DFT results

r²SCAN+D3(BJ)-ATM gives the (100) surface of SrHfO3 (Pnma) (11.6 Å film) a surface formation energy of 1.60 J m⁻².

r2SCAN predicts that the (1 0 0) surface of LaPd2Sb2 (P4/nmm, #129) (9.3 Å film) has an average nearest-neighbour interatomic distance of 2.731 Å, a distance between the top and bottom atomic planes of the slab of 7.675 Å and a smallest interatomic separation of 2.581 Å.

WC predicts that the (1 0 0) surface of CeRh2P2 (P4/nmm, #129) (4.1 Å film) (remark: doubtful: it includes the strain energy of another functional's geometry) has a surface formation energy of 1.42 J m⁻².

SevenNet-l3i5 (machine-learned potential) gives the (1 1 0) surface of titanium (Ti) (Fm-3m, #225) (12.9 Å film) a surface formation energy of 1.37 J m⁻². In the lab, Ti (phase not stated) shows a mean surface energy of 1.69 J/m² (at melting point).

r2SCAN predicts that the (11-20) surface of Cd5S4Se (R3m, #160) (4.2 Å film) (remark: doubtful: it includes the strain energy of another functional's geometry) has a surface formation energy of 0.37 J m⁻².

PBE predicts that In2GaPAs2 (P3m1, #156) has a lowest zone-center optical phonon frequency (negative if imaginary) of 41.03 cm⁻¹.

PET-OMat-S (machine-learned potential) predicts that the (100) surface of Ca2Bi (I4/mmm) (12.1 Å film) has a surface formation energy of 0.51 J m⁻².

PET-OMat-S (machine-learned potential) gives the (10-10) surface of Sc2VN3 (P-3m1, #164) (10.5 Å film) a surface formation energy of 2.11 J m⁻².

MACE-MPA-0 (machine-learned potential) gives SnGeSi4O12 (C2, #5) a volume per atom of 12.0 Å³ per atom.

PET-OMat-S (machine-learned potential) gives O3-type NaCrS2 (R-3m) a volume per atom of 18.1 Å³ per atom. Experiment gives it a volume of 17.67 Å³/atom (4 K, diffraction).

PBEsol predicts that WMoP2As2 (P1, #1) has a volume per atom of 15.6 Å³ per atom.

PBE predicts that Pb_Al in GaAlN2 (C222, #21) (under -0.5% of biaxial strain in the (110) plane ({100} on the underlying cubic axes), 1 in 8) has a ΔE_sub of 6.34 eV.

PW91 gives zinc-blende indium(III) phosphide a calculated direct gap Eg,dir of 0.618 eV. Measurements on it find a band gap of 1.35 eV (300 K).

HSEsol predicts that InAlN2 (R-3m) has a calculated electronic band gap of 3.10 eV. As measured, Al0.5In0.5N (alloy, wurtzite, P63mc) has an optical gap of 2.56 eV (film, sputtered on sapphire, degenerate n-type 10^20-10^21 cm-3, Burstein-Moss shifted).

r2SCAN predicts that Pb_In (site 1 of 2) in Sc4In3N7 (C2/m, #12) (16.7% Pb) has an a-axis lattice constant of 10.30 Å, a unit-cell edge length b of 4.592 Å, a unit-cell parameter c of 7.285 Å, an average nearest-neighbor distance at the 6-coordinate dopant site of 2.420 Å and a lattice volume change on a per-atom basis of 2.142 %.

HSE06 gives v_P^0 in wurtzite aluminium phosphide (36-atom cell) (remark: doubtful) a total spin magnetic moment of the cell of 1 μ_B.

rev-vdW-DF2 predicts that v_Mo^0 in WMoTe4 (P-6m2, #187) (under -1.5% of biaxial strain in the (0001) plane, 24-atom cell) has a calculated HOMO-LUMO gap of 0.000 eV.

PBE predicts that the (010) surface of AlBN2 (Pmc21) (20.1 Å film) has a surface formation energy of 2.72 J m⁻².

rVV10 gives a free-standing 2D crystal of SnPb3O4 (I4mm, #107) (3 layers) (remark: doubtful) an ionization energy of 3.24 eV.

PBE gives v_Zr^0 in HfTiZr2O8 (I-42m, #121) (24-atom cell) (remark: doubtful: it relaxed to a cell whose proportions differ from the given one's by over 8%) a total spin magnetic moment of the cell of 4 μ_B and a largest local spin magnetic moment μ_spin of 0.472 μ_B.

PBEsol predicts that CaB3C3 (R3m, #160) has an a-axis lattice constant of 6.521 Å and a unit-cell parameter c of 5.654 Å.

r²SCAN+D3(BJ) predicts that a slab cut parallel to the (001) plane of MgAg2 (about 10 Å thick ({0001} on the underlying hexagonal axes)) has a work function Φ of 4.18 eV.

LDA gives the (1 0 0) surface of Ca2Au2Pb (P4/mbm, #127) (3.9 Å film) a surface formation energy of 0.99 J m⁻².

PBEsol predicts that GaAlNP (Pmm2, #25) has an a-axis lattice constant of 3.488 Å, a unit-cell edge length b of 3.530 Å and a unit-cell parameter c of 4.895 Å.

PBE gives SnGe4CSi14 (P1, #1) an electron band mass of 0.29 m_0.

PBEsol predicts that HfSnGe2O8 (I-4, #82) has a calculated largest Eg near the Fermi energy of 2.118 eV and a calculated HOMO-LUMO gap of 2.118 eV.

PET-MAD-S 1.6 (machine-learned potential) predicts that a neutral B interstitial in FeB-type TiSi (Pnma) (32-atom cell, Si-rich) has a ΔEf of 1.20 eV.

HSE06@PBE predicts that the (1 0 0) surface of GeSiO4 (Cmmm, #65) (12.1 Å film) has an ionization energy of 9.44 eV.

LDA predicts that the (0 1 0) surface of TiNiS2 (Imm2, #44) (16.9 Å film) has a work function Φ of 4.90 eV.

vdW-DF predicts that In3NAsSb (Cm, #8) has a volume per atom of 28.1 Å³ per atom.

SevenNet-0 (machine-learned potential) predicts that spinel Mn ferrite (Fd-3m, #227) (remark: not the ground state) has a volume per atom of 11.6 Å³ per atom. Experimentally, MnFe2O4 (Fd-3m) has a volume of 10.96 Å³/atom (diffraction).

SevenNet-0 (machine-learned potential) predicts that the (0001) surface of VAlBi (P3_112, #151) (4.8 Å film) has a surface formation energy of 0.25 J m⁻².